Computed values

* CoNi₃Si₄ (space group Pmc2₁): DFT (PBEsol) calculated band gap 0.0 eV
* Dy₂S₂Te (space group I4/mmm): PET-OMat-S (machine-learned potential) C11 71.83 GPa, C12 39.06 GPa, C13 18.79 GPa, C33 82.54 GPa, C44 -30.76 GPa
* Zn₂GaAl (space group C2/m): HSE06 hybrid DFT (remark: doubtful: it relaxed to a cell whose proportions differ from the given one's by over 8%; without LO-TO splitting) maximum zone-center phonon frequency (no LO-TO splitting) 260 cm^-1
* Hf₂Co₃Zn (space group P3̄m1): r2SCAN meta-GGA ΔEf -0.3 eV per atom
* SrPbHf₂O₆ (space group Pmma), ordered Pmma structure with 33% unlike-atom pairs: PBE0 strong optical absorption onset E_onset at 10 μm⁻¹ 6.049 eV, spectral reflectance at 589 nm 12.58 %, index of refraction at 589 nm 2.099, 589 nm extinction coefficient 0.000, index of refraction at 193 nm 2.986, 193 nm extinction coefficient 0.487
* SnMoSe₄ (space group I4₁md): mBEEF (remark: doubtful: it includes the strain energy of another functional's geometry) ΔEf -0.1 eV per atom
* Pb₂CoTeO₆ (space group R3̄): HSE06 hybrid DFT length of lattice vector a 5.696 Å, cell parameter along the c axis 13.74 Å, density 8.991 g/cm^3, mean nearest-neighbour distance 2.073 Å, smallest first-neighbour distance of tellurium 1.921 Å, longest Te bond length in the first coordination shell 1.921 Å [expt.: a = 5.678 Å (rhombohedral ordered double perovskite, 295 K, hexagonal setting, X-ray powder diffraction); Pb2CoTeO6 (cubic, Fm-3m): density = 8.994 g/cm³ (single crystal, X-ray density from cell)]
* ScInSeTe₂ (space group R3m): r²SCAN+D3(BJ) energy measured from that of the R3̄m ordering with an unlike-pair fraction of 0% 9.987 meV atom⁻¹
* CuSiF₆ (space group P3̄1c): DFT (PBEsol) atomic volume 11 Å³ per atom
* In₂Al₂PAs₃ (space group Cmmm), P = 8 GPa: DFT (PBEsol) mean density of states in a window of roughly ±0.2 eV centred on EF 0.430 states/eV per atom
* C₁₂H₃₆Cl₁₂O₆S₆Tc₃ (space group P1̄), P = 3 GPa: r²SCAN+rVV10 (remark: without LO-TO splitting) maximum zone-center phonon frequency (no LO-TO splitting) 3210 cm^-1
* Fe₁₀CoPd (space group C2/m), +1% [010] uniaxial strain: HSE06 hybrid DFT net magnetic moment μ 2.6 Bohr magnetons per atom
* TiC (space group P63/mmc), at 6 GPa: DFT (PBEsol) atomic volume 10 Å³ per atom [expt.: TiC (Fm-3m) at ambient pressure: volume = 10.13 Å³/atom (diffraction)]
* CoCrF₆ (space group R3̄): HSE03 maximum local spin moment 3.305 Bohr magnetons
* NiAs-type ZrTe (space group P63/mmc): DFT (PBEsol) S-wave velocity of the polycrystalline material 2.902 km/s, Debye temperature ΘD from the average sound velocity 336.1 K
* V₂PdCu (space group P4/mmm): SCAN atomic volume 13 Å³ per atom
* C8H6I2N2 (space group Pca21): PET-MAD-S 1.6+D3(BJ) (machine-learned potential) GH 3.81 GPa, Young's modulus E in the Hill approximation 9.95 GPa, polycrystalline Poisson's ratio ν (Hill average) 0.307
* C₁₈H₁₄O₂Se₂ (space group P1̄), same cell size and shape as C₁₈H₁₄O₂S₂: HSE06+D3 (remark: doubtful) hole effective mass (harmonic mean over directions) 1.775 m0
* Cs2PdF3I (space group Amm2): HSE06 hybrid DFT (remark: doubtful) conduction-band effective mass 1.37 m0
* Zr₂AgGa₃ (space group R3̄m): mBEEF (remark: doubtful: it includes the strain energy of another functional's geometry) ΔEf -0.5 eV per atom
* C₂N₂S (space group Pbca), +3% equibiaxial strain in (100): HSE06+D3(BJ) calculated band gap 5.1 eV
* PbAg₂SnS₄ (space group I222), starting from the I222 structure, form 1: M05-2X calculated Eg^dir 4.016 eV
* Sc₂Ti₂BiSb (space group I4mm): SevenNet-l3i5 (machine-learned potential) atomic volume 22 Å³ per atom
* NpGa₆ (space group P4/mmm): DFT (PBEsol) (remark: doubtful) mean density of states in a window of roughly ±0.4 eV centred on EF 1.277 states/eV per atom